Relaxed structures from a DFT study of N on Se's site in Bi2Se3 (R-3m)

They can include metastable forms and reference structures, such as a clean host or a free molecule. Learned potentials proposed many of the starting structures, and made any amorphous part.

A periodic cell (20 Bi, 1 N and 29 Se atoms, charge +4, net moment 1 μB), relaxed in DD-RSH-CAM with forces of up to 0.13 eV/Å left:
50
Lattice="-10.3616 3.5894 0 -4.1447 -4.7858 -9.76 -6.217 -5.9823 9.76" pbc="T T T"
Bi -12.302 -2.359 -7.959
Bi -8.283 -2.359 -7.872
Se -6.238 -3.639 -6.421
Se -10.358 -3.577 -6.35
Se -12.478 -0.03 -6.319
Se -14.743 -2.281 -4.375
Se -16.01 -4.254 -3.915
Se -12.321 -4.829 -3.518
Se -8.24 -4.82 -3.451
Se -10.45 -1.265 -3.518
Se -6.217 -1.238 -3.528
N -14.485 -1.48 -2.835
Bi -14.355 -5.943 -2.102
Bi -10.291 -6.049 -2.004
Bi -4.126 -2.512 -2.048
Bi -8.302 -2.375 -2.019
Bi -10.408 1.12 -2.029
Bi -18.782 -6.053 -1.95
Bi -12.488 -2.376 -1.851
Bi -6.217 -5.884 -1.653
Se -12.502 -7.201 -0.118
Se -4.044 -0.24 -0.086
Se -12.452 -0.06 -0.081
Se -8.281 -0.014 -0.054
Se -8.216 -7.232 -0.047
Se -14.53 -3.668 0.039
Se -6.204 -3.583 -0.031
Se -16.72 -7.264 0.078
Se -10.4 -3.466 0.079
Bi -10.39 -1.383 1.826
Bi -2.285 -1.209 1.772
Bi -10.343 -8.403 1.894
Bi -14.495 -1.258 1.907
Bi -6.328 -1.194 1.912
Bi -12.449 -4.867 1.952
Bi -8.263 -4.87 1.985
Bi -16.569 -4.802 1.981
Se -12.429 -2.46 3.441
Se -8.32 -2.443 3.443
Se -4.15 -2.355 3.386
Se -14.498 -6.063 3.493
Se -10.347 -6.049 3.459
Se -6.192 -5.986 3.502
Se -8.312 -7.251 6.202
Se -14.531 -3.648 6.204
Se -10.392 -3.589 6.201
Se -6.213 -3.583 6.211
Bi -12.524 -4.807 7.7
Bi -8.34 -4.796 7.69
Se -16.46 -2.319 9.531

A periodic cell (20 Bi, 1 N and 29 Se atoms, charge +3), relaxed in DD-RSH-CAM with forces of up to 0.29 eV/Å left:
50
Lattice="-10.3616 3.5894 0 -4.1447 -4.7858 -9.76 -6.217 -5.9823 9.76" pbc="T T T"
Bi -12.316 -2.36 -7.926
Bi -8.267 -2.367 -7.9
Se -10.34 -3.585 -6.362
Se -6.256 -3.582 -6.4
Se -12.468 -0.019 -6.34
Se -14.621 -2.216 -4.444
Se -15.911 -4.191 -3.994
Se -12.285 -4.867 -3.541
Se -8.258 -4.821 -3.464
Se -6.248 -1.269 -3.531
Se -10.459 -1.248 -3.521
N -14.467 -1.359 -2.784
Bi -14.376 -5.908 -2.229
Bi -4.159 -2.621 -2.093
Bi -10.32 -6.069 -2.001
Bi -8.345 -2.385 -2.019
Bi -10.423 1.114 -2.011
Bi -18.798 -6.071 -1.901
Bi -12.593 -2.312 -1.888
Bi -6.195 -5.854 -1.739
Se -12.476 -7.193 -0.099
Se -8.203 -7.225 -0.05
Se -12.437 -0.061 -0.051
Se -14.527 -3.673 0.027
Se -6.195 -3.6 -0.049
Se -4.011 -0.216 0.015
Se -8.274 -0.03 -0.049
Se -16.762 -7.28 0.086
Se -10.378 -3.482 0.112
Bi -10.388 -1.4 1.835
Bi -10.363 -8.376 1.854
Bi -12.452 -4.871 1.935
Bi -14.506 -1.273 1.911
Bi -6.321 -1.2 1.904
Bi -2.278 -1.181 1.879
Bi -8.278 -4.864 1.961
Bi -16.569 -4.793 1.959
Se -12.43 -2.462 3.446
Se -4.179 -2.369 3.42
Se -14.501 -6.053 3.47
Se -10.334 -6.05 3.457
Se -6.191 -6.001 3.5
Se -8.3 -2.456 3.45
Se -8.303 -7.266 6.212
Se -14.516 -3.662 6.245
Se -10.4 -3.624 6.2
Se -6.234 -3.615 6.241
Bi -12.522 -4.85 7.735
Bi -8.356 -4.818 7.729
Se -16.484 -2.334 9.56

A periodic cell (20 Bi, 1 N and 29 Se atoms, charge +2, net moment 1 μB), relaxed in DD-RSH-CAM with forces of up to 0.34 eV/Å left:
50
Lattice="-10.3616 3.5894 0 -4.1447 -4.7858 -9.76 -6.217 -5.9823 9.76" pbc="T T T"
Bi -12.313 -2.344 -7.94
Bi -8.282 -2.39 -7.836
Se -10.379 -3.601 -6.365
Se -12.399 0.007 -6.386
Se -6.255 -3.61 -6.337
Se -14.994 -1.767 -4.108
Se -12.549 -4.801 -3.557
Se -16.655 -4.872 -3.53
Se -8.442 -4.868 -3.518
Se -6.17 -1.31 -3.542
Se -10.282 -1.218 -3.514
N -13.866 -0.946 -2.98
Bi -10.467 -6.054 -2.023
Bi -6.406 -6.084 -2.039
Bi -18.721 -6.029 -1.956
Bi -14.5 -5.962 -2.016
Bi -4.006 -2.583 -1.975
Bi -8.218 -2.393 -1.985
Bi -12.39 -2.274 -1.995
Bi -10.314 1.172 -1.97
Se -8.377 -7.221 -0.095
Se -14.515 -3.609 -0.089
Se -6.178 -3.646 -0.059
Se -8.249 -0.063 -0.069
Se -16.724 -7.314 0.048
Se -12.507 -7.212 -0.028
Se -12.366 -0.022 -0.038
Se -10.336 -3.497 0.083
Se -4.027 -0.142 0.082
Bi -10.332 -1.426 1.837
Bi -14.482 -1.241 1.834
Bi -2.2 -1.149 1.811
Bi -10.354 -8.398 1.864
Bi -12.466 -4.86 1.884
Bi -8.243 -4.873 1.906
Bi -16.522 -4.763 1.87
Bi -6.268 -1.282 1.877
Se -10.339 -6.012 3.409
Se -6.156 -6.012 3.437
Se -12.407 -2.452 3.398
Se -8.287 -2.503 3.445
Se -4.15 -2.415 3.384
Se -14.531 -5.993 3.453
Se -14.452 -3.652 6.224
Se -10.368 -3.644 6.242
Se -6.252 -3.604 6.223
Se -8.228 -7.207 6.254
Bi -12.459 -4.882 7.685
Bi -8.298 -4.831 7.769
Se -16.591 -2.416 9.691

A periodic cell (20 Bi, 1 N and 29 Se atoms, charge -1), relaxed in DD-RSH-CAM with forces of up to 0.12 eV/Å left:
50
Lattice="-10.3616 3.5894 0 -4.1447 -4.7858 -9.76 -6.217 -5.9823 9.76" pbc="T T T"
Bi -12.422 -2.393 -7.854
Bi -8.265 -2.417 -7.873
Se -14.493 -3.572 -6.324
Se -10.345 -3.563 -6.308
Se -6.178 -3.572 -6.317
Se -12.447 0.002 -6.306
Se -16.52 -4.761 -3.47
Se -12.487 -4.775 -3.469
Se -8.279 -4.745 -3.483
Se -6.256 -1.276 -3.477
Se -10.441 -1.161 -3.489
N -14.521 -1.185 -2.735
Bi -14.499 -5.995 -1.952
Bi -5.977 -5.809 -2
Bi -4.163 -2.68 -2.001
Bi -8.373 -2.372 -1.974
Bi -12.712 -2.232 -1.997
Bi -10.35 1.213 -1.96
Bi -18.601 -5.926 -1.938
Bi -10.357 -5.925 -1.947
Se -20.698 -7.164 -0.02
Se -16.568 -7.202 -0.01
Se -12.419 -7.189 -0.027
Se -8.262 -7.146 -0.023
Se -14.527 -3.63 0.015
Se -10.403 -3.573 0.001
Se -6.263 -3.561 0.02
Se -12.402 0.018 0.022
Se -8.281 -0.001 0.007
Se -4.134 -0.041 -0.005
Bi -10.328 -8.366 1.878
Bi -16.583 -4.795 1.905
Bi -12.421 -4.8 1.893
Bi -8.315 -4.776 1.87
Bi -14.512 -1.197 1.92
Bi -10.35 -1.211 1.909
Bi -6.2 -1.185 1.905
Bi -2.054 -1.178 1.904
Se -14.509 -5.99 3.426
Se -10.356 -5.98 3.444
Se -6.22 -5.972 3.426
Se -12.435 -2.39 3.434
Se -8.272 -2.381 3.443
Se -4.121 -2.38 3.45
Se -8.273 -7.249 6.271
Se -14.473 -3.588 6.313
Se -10.36 -3.645 6.291
Se -6.213 -3.588 6.32
Bi -12.418 -4.852 7.825
Bi -8.294 -4.848 7.818

A periodic cell (20 Bi, 1 N and 29 Se atoms, net moment 1 μB), relaxed in DD-RSH-CAM with forces of up to 0.15 eV/Å left:
50
Lattice="-10.3616 3.5894 0 -4.1447 -4.7858 -9.76 -6.217 -5.9823 9.76" pbc="T T T"
Bi -8.273 -2.403 -7.867
Bi -12.434 -2.39 -7.847
Se -14.511 -3.565 -6.288
Se -10.364 -3.552 -6.287
Se -6.195 -3.558 -6.297
Se -12.473 0.003 -6.293
Se -16.521 -4.753 -3.492
Se -12.494 -4.765 -3.486
Se -8.288 -4.741 -3.498
Se -6.228 -1.296 -3.465
Se -10.434 -1.165 -3.481
N -14.519 -1.19 -2.719
Bi -14.493 -5.994 -1.968
Bi -18.596 -5.921 -1.953
Bi -10.357 -5.92 -1.966
Bi -5.978 -5.807 -1.99
Bi -4.145 -2.692 -1.987
Bi -8.37 -2.382 -1.967
Bi -12.71 -2.232 -1.983
Bi -10.338 1.202 -1.955
Se -20.703 -7.165 -0.017
Se -16.588 -7.208 -0.019
Se -12.44 -7.197 -0.034
Se -8.276 -7.156 -0.029
Se -14.533 -3.64 0.017
Se -10.397 -3.575 0.012
Se -6.247 -3.546 0.039
Se -12.374 0.038 0.042
Se -8.262 0.006 0.021
Se -4.129 -0.04 0.003
Bi -10.337 -8.353 1.879
Bi -16.595 -4.792 1.914
Bi -12.424 -4.799 1.91
Bi -8.314 -4.779 1.891
Bi -14.514 -1.201 1.944
Bi -10.356 -1.209 1.932
Bi -6.209 -1.184 1.931
Bi -2.066 -1.174 1.922
Se -14.514 -5.982 3.437
Se -10.354 -5.981 3.463
Se -6.207 -5.977 3.456
Se -12.429 -2.394 3.466
Se -8.272 -2.388 3.478
Se -4.124 -2.384 3.483
Se -8.251 -7.254 6.271
Se -10.347 -3.651 6.269
Se -14.451 -3.594 6.297
Se -6.209 -3.586 6.283
Bi -12.407 -4.857 7.82
Bi -8.278 -4.848 7.808

A periodic cell (20 Bi, 1 N and 29 Se atoms, charge +1), relaxed in DD-RSH-CAM with forces of up to 0.16 eV/Å left:
50
Lattice="-10.3616 3.5894 0 -4.1447 -4.7858 -9.76 -6.217 -5.9823 9.76" pbc="T T T"
Bi -8.318 -2.386 -7.868
Bi -12.333 -2.34 -7.921
Se -10.395 -3.586 -6.371
Se -6.334 -3.542 -6.377
Se -12.414 0.004 -6.373
Se -14.955 -1.501 -4.18
Se -16.677 -4.93 -3.567
Se -8.454 -4.872 -3.579
Se -12.579 -4.798 -3.558
Se -6.197 -1.298 -3.543
Se -10.297 -1.221 -3.5
N -13.893 -1.016 -2.758
Bi -6.285 -6.047 -2.306
Bi -10.441 -6.053 -2.015
Bi -14.505 -5.981 -2.025
Bi -3.954 -2.635 -1.95
Bi -8.22 -2.397 -2.001
Bi -10.307 1.159 -1.977
Bi -18.727 -6.024 -1.933
Bi -12.407 -2.322 -1.92
Se -12.501 -7.206 -0.053
Se -8.39 -7.211 -0.101
Se -14.503 -3.641 -0.059
Se -8.251 -0.086 -0.075
Se -16.783 -7.292 0.031
Se -6.181 -3.641 -0.023
Se -12.349 -0.01 -0.005
Se -4.031 -0.126 0.088
Se -10.272 -3.53 0.154
Bi -10.338 -8.377 1.828
Bi -14.487 -1.239 1.829
Bi -2.204 -1.103 1.839
Bi -12.464 -4.854 1.88
Bi -8.236 -4.89 1.906
Bi -16.521 -4.766 1.872
Bi -10.311 -1.447 1.884
Bi -6.259 -1.311 1.856
Se -14.533 -5.986 3.442
Se -10.336 -6.045 3.415
Se -6.122 -6.03 3.447
Se -12.408 -2.463 3.409
Se -4.152 -2.421 3.389
Se -8.26 -2.517 3.462
Se -8.209 -7.226 6.244
Se -10.371 -3.655 6.231
Se -14.456 -3.649 6.229
Se -6.264 -3.593 6.236
Bi -12.464 -4.898 7.671
Bi -8.304 -4.851 7.766
Se -6.259 -6.008 9.692

A periodic cell (20 Bi, 1 N and 29 Se atoms, net moment 1 μB), relaxed in DD-RSH-CAM with forces of up to 0.25 eV/Å left:
50
Lattice="-10.3616 3.5894 0 -4.1447 -4.7858 -9.76 -6.217 -5.9823 9.76" pbc="T T T"
Se -14.519 -1.215 -9.715
Bi -8.297 -2.339 -7.777
Bi -12.5 -2.328 -7.559
Se -10.341 -3.548 -6.264
Se -6.205 -3.506 -6.279
Se -12.394 0.12 -6.266
Se -14.491 -3.016 -5.452
N -14.507 -2.094 -3.757
Se -16.637 -4.962 -3.508
Se -12.405 -4.945 -3.473
Se -8.27 -4.801 -3.526
Se -10.403 -1.203 -3.529
Se -6.21 -1.178 -3.43
Bi -5.925 -6.057 -2.411
Bi -12.733 -2.423 -2.382
Bi -14.533 -6.059 -1.876
Bi -10.263 -5.945 -1.905
Bi -8.313 -2.37 -1.939
Bi -10.413 1.143 -1.887
Bi -18.694 -6.011 -1.821
Bi -4.131 -2.253 -1.807
Se -14.515 -3.582 -0.061
Se -12.427 -7.168 -0.01
Se -8.22 -7.152 -0.02
Se -6.228 -3.551 -0.024
Se -10.411 -3.444 0.034
Se -4.076 -0.148 -0.04
Se -12.443 0.009 -0.01
Se -8.306 -0.016 -0.005
Se -16.642 -7.219 0.069
Bi -12.416 -4.757 1.848
Bi -16.547 -4.722 1.848
Bi -14.501 -1.165 1.848
Bi -10.309 -8.328 1.872
Bi -8.306 -4.753 1.85
Bi -10.391 -1.166 1.895
Bi -6.254 -1.23 1.884
Bi -1.952 -1.209 2.189
Se -14.487 -5.978 3.441
Se -10.359 -5.939 3.414
Se -6.214 -5.942 3.4
Se -12.435 -2.381 3.402
Se -8.317 -2.371 3.422
Se -4.164 -2.386 3.467
Se -8.298 -7.153 6.334
Se -10.362 -3.631 6.327
Se -6.194 -3.557 6.343
Se -14.522 -3.605 6.351
Bi -12.476 -4.777 7.863
Bi -8.245 -4.757 7.867

A periodic cell (20 Bi and 30 Se atoms), relaxed in HSE06 with forces of up to 0.14 eV/Å left:
50
Lattice="-10.3616 3.5894 0 -4.1447 -4.7858 -9.76 -6.217 -5.9823 9.76" pbc="T T T"
Bi -12.429 -2.401 -7.84
Bi -8.288 -2.4 -7.842
Se -14.501 -3.592 -6.307
Se -10.356 -3.581 -6.315
Se -6.216 -3.585 -6.32
Se -12.411 -0.006 -6.307
Se -16.583 -4.794 -3.456
Se -12.437 -4.805 -3.451
Se -8.291 -4.806 -3.452
Se -14.511 -1.214 -3.443
Se -10.368 -1.218 -3.443
Se -6.227 -1.213 -3.445
Bi -18.677 -5.998 -1.882
Bi -14.52 -5.983 -1.94
Bi -10.37 -5.989 -1.924
Bi -6.225 -5.993 -1.926
Bi -12.438 -2.393 -1.906
Bi -8.297 -2.407 -1.911
Bi -4.158 -2.393 -1.902
Bi -10.389 1.193 -1.922
Se -16.578 -7.19 0.009
Se -12.424 -7.196 0.014
Se -8.286 -7.19 0.009
Se -14.499 -3.594 0.015
Se -10.359 -3.597 0.01
Se -6.211 -3.591 0.008
Se -12.431 -0.014 -0.006
Se -8.281 -0.012 -0.006
Se -4.145 -0.007 -0.004
Bi -10.347 -8.386 1.913
Bi -16.57 -4.802 1.916
Bi -12.432 -4.796 1.911
Bi -8.288 -4.794 1.923
Bi -14.501 -1.219 1.907
Bi -10.364 -1.208 1.922
Bi -6.215 -1.2 1.902
Bi -2.075 -1.209 1.935
Se -10.351 -5.989 3.445
Se -6.2 -5.979 3.446
Se -12.426 -2.394 3.449
Se -8.279 -2.394 3.446
Se -4.129 -2.38 3.446
Se -14.494 -5.989 3.451
Se -8.301 -7.197 6.31
Se -14.528 -3.611 6.312
Se -10.371 -3.601 6.306
Se -6.23 -3.61 6.319
Bi -12.455 -4.79 7.844
Bi -8.313 -4.792 7.842
Se -16.56 -2.382 9.73
